Calculated properties

| Crystal | Symmetry | System | Theory | Remark | Result | lab value |
|---|---|---|---|---|---|---|
| V3In | P4/mmm | - | rev-vdW-DF2 | - | density of states N(E) averaged over approximately EF ± 0.2 eV 0.697 states/eV per atom; average vF 2.606 10⁵ m/s; shear modulus (VRH average) 68.68 GPa; VRH-averaged elastic modulus E 177.6 GPa; stiffness matrix element C11 244.3 GPa; stiffness matrix element C12 92.47 GPa | - |
| Sr2La2NiW2O12 | No. 166 | 20 GPa | r2SCAN meta-GGA | - | maximum atom-resolved spin moment 1.607 μB | Sr2La2NiW2O12 (R-3) at ambient pressure: ordered moment = 1.84 μB (for Ni, 1.7 K, neutron powder diffraction) |
| Hf2TiVO8 | No. 25 | +0.8% uniaxial strain parallel to [010] | DFT (PBEsol) | - | magnetic moment 0.08 μB per atom | - |
| Pt2Cd2SeTe3 | No. 139 | - | PET-MAD-S 1.6 (machine-learned potential) | without LO-TO splitting | ω_max(Γ) 188 1/cm | - |
| GdY3Al4O12 | No. 6 | lattice parameters set to GdY3Sc4O12 values | HSE06 hybrid DFT | - | directional harmonic mean hole mass ⟨1/mh*⟩⁻¹ 1.077 mₑ; maximum atom-resolved spin moment 6.957 μB | - |
| NaCl-type CdS | - | - | r²SCANh | - | calculated direct band gap 2.910 eV | CdS (P63mc): band gap = 2.45 eV (298 K) |
| Na2H4InO4F | No. 129 | - | SevenNet-l3i5+D3(BJ) (machine-learned potential) | - | shear modulus (VRH average) 11.95 GPa; VRH-averaged elastic modulus E 31.77 GPa; stiffness matrix element C11 50.89 GPa; stiffness matrix element C12 31.94 GPa; stiffness matrix element C13 25.54 GPa; stiffness matrix element C33 30.01 GPa | - |
| TlBi2 | No. 191 | - | SevenNet-0 (machine-learned potential) | - | shear modulus (VRH average) 6.25 GPa; VRH-averaged elastic modulus E 17.68 GPa; stiffness matrix element C11 44.65 GPa; stiffness matrix element C12 35.16 GPa; stiffness matrix element C13 23.25 GPa; stiffness matrix element C33 57.63 GPa | - |
| Sc5Sb | Cmmm | - | mBEEF | - | density of states N(E) averaged over approximately EF ± 0.2 eV 1.470 states/eV per atom | - |
| Mn3Se4 | No. 227 | - | DFT-LDA | not the ground state; doubtful: the result may owe much to the strain of another method's geometry | density of states N(E) averaged over approximately EF ± 0.4 eV 0.510 states/eV per atom; spin polarization near the Fermi level 58.54 %; maximum atom-resolved spin moment 4.604 μB | - |
| D022 VPt3 | - | ferromagnetic (101) planes stacked antiferromagnetically | TM | - | density of states N(E) averaged over approximately EF ± 0.4 eV 0.971 states/eV per atom; maximum atom-resolved spin moment 0.000 μB | VPt3 (phase not stated): ordered moment = 1 μB (for V, 1.7 K, atomically ordered) |
| Ba2SnGeO6 | P4/mmm | - | SevenNet-l3i5 (machine-learned potential) | without LO-TO splitting | ω_max(Γ) 639 1/cm | - |
| ErAl2 | Fd-3m | +0.8% biaxial strain in the (001) plane | DFT (PBEsol) | doubtful | density of states N(E) averaged over approximately EF ± 0.2 eV 2.449 states/eV per atom; spin polarization near the Fermi level -75.80 %; elastic strain energy 0.609 meV per atom | - |
| LaInCdTeSe2 | No. 6 | - | DD-r²SCANH | - | calculated direct band gap 2.194 eV | - |
| Cd2Hg2Zn4SeS7 | Pm | +3% shear strain between [010] and [001] | PET-OMAD-S (machine-learned potential) | - | elastic strain energy 1.135 meV per atom; shearing stress (τ) 0.523 GPa | - |
| PdF2-type CoF2 | - | tetrahedral spin order | DFT-LDA | - | calculated band gap Eg 0.00 eV | - |
| Cs2ScI5 | No. 123 | -1.5% uniaxial strain parallel to [001] | r2SCAN meta-GGA | - | elastic strain energy 1.183 meV per atom; tension-positive uniaxial stress -0.483 GPa | - |
| Na2AgCoCl6 | P-3m1 | - | DFT (PBEsol) | - | mass density 2.869 g/cm³; mean nearest-neighbour (NN) spacing 2.402 angstrom; a-axis length 6.567 angstrom; c lattice constant 6.592 angstrom; mean distance between the sodium site and the 9 closest atoms 3.170 angstrom | - |
| Ca2Cu6P5 | No. 139 | biaxial ε∥ = -0.8%, (001) plane | DFT (PBEsol) | - | cell volume per atom 14.5 Å3/atom | - |
| SrCaFePbO6 | No. 216 | - | CHGNet 0.3.0 (machine-learned potential) | - | cell volume per atom 13.5 Å3/atom | - |
| ZrScCu | No. 129 | - | WC | - | density of states N(E) averaged over approximately EF ± 0.2 eV 1.239 states/eV per atom | - |
| Ni4ZnGaN2 | No. 187 | - | HSE06 hybrid DFT | - | cell volume per atom 10.5 Å3/atom | - |
| LuBi | No. 221 | - | DFT (PBEsol) | - | formation energy -0.50 eV per atom | - |
| KRb2Ag3BiSb | R3m | - | optB88-vdW | - | cell volume per atom 32.8 Å3/atom | - |